Computed values

According to r2SCAN, a (110)-oriented surface of TiTaSi4 (C2/m) (6.8-Å-thick slab) has a work function φ of 3.60 eV.
At the PBE level, a (010)-oriented slab of NbWMo (approximately 9 Å thick, indexed in the unit cell of the ordered structure) shows a work function φ of 4.52 eV.
According to r2SCAN, a (111)-oriented slab of CuNi3 (approximately 8 Å thick, with Ag on the outermost Cu sites) has a work function φ of 4.95 eV.
At the LDA level, a (11-20)-oriented slab of ScB2 (scandium diboride) (approximately 11 Å thick, with Zr on the outermost Sc sites) shows a work function φ of 4.04 eV.
At the PBEsol level, a (010)-oriented surface of CoNiCuAl3 (Amm2) (4.1-Å-thick slab) shows a work function φ of 4.79 eV.
At the PBEsol level, a (110)-oriented surface of Fe3Sn (Fm-3m) (8.4-Å-thick slab) shows a work function φ of 4.60 eV.
According to PBE, a sheet of Sn2Ge2H (with F for the outermost H) has a work function φ of 7.50 eV.
At the PBEsol level, a (111)-oriented surface of L12 hafnium trialuminide (16.4-Å-thick slab) shows a work function φ of 4.43 eV.
At the PBE level, a (110)-oriented surface of L10 NiFe (8.7-Å-thick slab) shows a work function φ of 4.31 eV.
At the PBE level, the (110) surface of TaMn2Al (Fm-3m) (8.4 Å film) shows a work function φ of 4.67 eV.
According to PBEsol, a (10-11)-oriented surface of Fe2Ni (P-3m1) (7.9-Å-thick slab) has a work function φ of 4.97 eV.
According to PBE, a (001)-oriented surface of PdNiSi2 (P2_1/m) (17.8-Å-thick slab) has a work function φ of 4.61 eV.
According to rev-vdW-DF2, the (11-20) surface of PtSeTe (P3m1) (3.9 Å film) has a work function φ of 4.40 eV.
According to PBEsol, the (11-20) surface of HfZrN2 (P-6m2) (7.9 Å film) has a work function φ of 3.87 eV.
According to LDA, a (100)-oriented surface of LaAgAl3 (I4mm) (13.1-Å-thick slab) has a work function φ of 4.14 eV.
According to PBEsol, neutral antisite Te on the Bi sublattice in a sheet of BiSbTe3 (20 atoms per supercell) (remark: doubtful) has a work function φ of 4.67 eV.
According to PBE, a (001)-oriented surface of Mo2CoS4 (C2/m) (10.8-Å-thick slab) has a work function φ of 5.15 eV.
According to PBE, a (010)-oriented surface of WMo2AlN4 (Cm) (4.6-Å-thick slab) has a work function φ of 3.61 eV.
At the vdW-DF-cx level, a (100)-oriented surface of CoAuSi2 (Pmn2_1) (7.0-Å-thick slab) shows a work function φ of 4.70 eV.
At the SCAN level, a two-dimensional crystal of C (carbon) (Fmmm) (4 ML) shows a work function φ of 4.34 eV. Measurements on C (graphene, P63/mmc) find a work function of 4.6 eV (monolayer).
According to PBE+D3(BJ), a (11-20)-oriented surface of ordered Ge0.5Si2.5C (R3m) (6.5-Å-thick slab) has a work function φ of 4.57 eV.
At the PBE+D3(BJ) level, a two-dimensional crystal of NbSe2 (niobium diselenide) (P6_3/mmc) (1L) shows a work function φ of 5.51 eV. Experiment gives NbSe2 (P63/mmc) a work function of 5.9 eV.
At the PBEsol level, a (10-10)-oriented slab of La (lanthanum) (approximately 10 Å thick, with Sc on the outermost La sites) shows a work function φ of 3.34 eV.
At the rev-vdW-DF2 level, a two-dimensional crystal of 1T-iron(II) chloride (4 ML) shows a work function φ of 5.69 eV.
According to PBEsol, a (100)-oriented slab of SrSnP (≈9-Å-thick layer with the outermost Sn substituted by Bi, indices in the ordered crystal's lattice basis) has a work function φ of 3.69 eV.
At the PBE level, a (11-20)-oriented surface of PbGeSi4 (P3m1) (6.1-Å-thick slab) shows a work function φ of 4.48 eV.
At the PBE level, a (100)-oriented surface of PtPdGe2 (Pmn2_1) (3.7-Å-thick slab) shows a work function φ of 4.84 eV.
At the LDA level, a (001)-oriented surface of cubic scandium mononitride (13.5-Å-thick slab) shows a work function φ of 3.86 eV.
According to r2SCAN, Cl substituting for S in a sheet of TaS2 (1 in 24) has a work function φ of 5.32 eV.
At the PBEsol level, a (100)-oriented surface of TaMo (Cmmm) (11.2-Å-thick slab) shows a work function φ of 3.99 eV.
At the PBE level, a (010)-oriented surface of ordered Zr0.5Ti0.5Si (P2_1/m) (7.4-Å-thick slab) shows a work function φ of 3.72 eV.
At the PBE level, the (0001) surface of ScCd3 (P63/mmc) (7.4 Å film) shows a work function φ of 3.99 eV.